Simulation summary

PBEsol predicts that HgZnSSe in R3m (+2% biaxial strain in the (0001) plane) has a calculated E_gap of 0.00 eV. PET-OMAD-S (machine-learned potential) predicts that TaSi₅Ge₆ in Pmm2 has a lowest ω_opt(Γ) (< 0 if imaginary) of 24.63 1/cm. MACE-MPA-0 (machine-learned potential) predicts that L12 Pt3Ga in Pm-3m (+4.5% uniaxial strain along [001], other dimensions held) has a strain energy Es of 23.13 meV atom⁻¹ and an applied uniaxial stress (σ > 0 for tension) of 10.25 GPa. LDA gives Cs2Sn2Br3I3 in Pmmm a lowest ω_opt(Γ) (< 0 if imaginary) of -62.31 1/cm. PBEsol gives alpha-Zr in P6₃/mmc an average DOS within approximately ±0.2 eV of the Fermi level of 1.012 states/eV per atom and a structural energy difference ΔE relative to the bcc phase of -63.80 meV atom⁻¹. MACE-MPA-0 (machine-learned potential) gives lanthanum platinum titanium sulfide (La₂PtTiS₆) in Fm3̄m an enthalpy of formation of -1.15 eV atom⁻¹. revPBE+D3(BJ) predicts that SnSSe in P3m1 (-0.8% biaxial strain in the (0001) plane) has a calculated E_gap of 0.34 eV. Measurements on SnSSe (alloy, P-3m1) find a band gap of 1.59 eV (nanostructure, diffuse reflectance). PBE gives cubic perovskite YAlO3 in Pm-3m (at 15 GPa) a cell parameter a of 3.633 Å, a D_calc of 5.674 g/cc, an average nearest-neighbor distance of 1.967 Å, a shortest O–neighbor distance in the first coordination shell of 1.817 Å, a distance from O to its farthest first-shell neighbor of 1.817 Å and a ΔV/V of -6.299 %. Measurements on YAlO3 (orthorhombic, Pnma) find a density of 5.35 g/cm³ (single crystal, undoped). rigid-ion Morse (force field) gives Al2GeO5 in Pnma a K0 of 163 GPa. vdW-DF gives tantalum oxide (Ta₂O₅) in Pmmn a me* of 0.42 mₑ. PET-OMat-S (machine-learned potential) predicts that lutetium ruthenium boride (LuRu₃B₂) in P6/mmm (-1.5% biaxial strain in the (0001) plane) has a volume per atom of 12.8 Å³/atom. As measured, unstrained LuRu3B2 (P6/mmm) has a volume of 12.88 Å³/atom (diffraction). r2SCAN gives ordered ZnS₀.₂₅Se₀.₇₅ in Cm (Cm order with 46% unlike pairs) an E_rel (reference: Cm ordering, 42% unlike pairs) of -0.726 meV atom⁻¹. PBE gives a 2D sheet of platinum selenide (PtSe₂) (-1% biaxial strain in its plane) an ionisation energy of 5.65 eV. PET-OMat-S (machine-learned potential) gives nickel molybdenum silicide (NiMoSi) in P6̄2m (at 3 GPa) a volume per atom of 13.0 Å³/atom. r2SCAN gives Ga₂Al₃N₄As in Imm2 a volume per atom of 12.7 Å³/atom. PBE gives ordered NiGe₀.₅Si₀.₅ in Pmc2₁ (+6.75% shear strain between [010] and [001]) an average nearest-neighbor distance of 2.307 Å, a shortest Si–neighbor distance in the first coordination shell of 2.248 Å and a distance from Si to its farthest first-shell neighbor of 2.817 Å. LDA gives MnNiP in P-62m a volume per atom of 10.6 Å³/atom. GW (G0W0 from PBE) gives cubic PbTiO₃ (started as Pm-3m) a calculated min. direct gap of 2.837 eV. PBE+U predicts that gold bismuth chromium oxide (AuBiCr₂O₆) in R3 has a cell parameter a of 5.488 Å and a lattice parameter c of 13.97 Å. PBE gives vanadium iron carbide (VFeC) in P3m1 (at 4 GPa) a calculated E_gap of 0.00 eV. SevenNet-0 (machine-learned potential) predicts that ZnIn₆SiN₈ in P3m1 has an elastic modulus C44 of 48.62 GPa. PBE gives YAl3N4 in Pm an Y-site bond length averaged over the 4 nearest neighbours of 2.202 Å. rigid-ion Morse (force field) gives Ni4SiGeO8 in F-43m a volume per atom of 9.8 Å³/atom. PBEsol predicts that iridium nickel silicide (IrNiSi₄) in R3̄m has a D_calc of 7.096 g/cc, an average nearest-neighbor distance of 2.373 Å, a cell parameter a of 3.904 Å, a lattice parameter c of 38.64 Å and an Ir-site bond length averaged over the 8 nearest neighbours of 2.437 Å.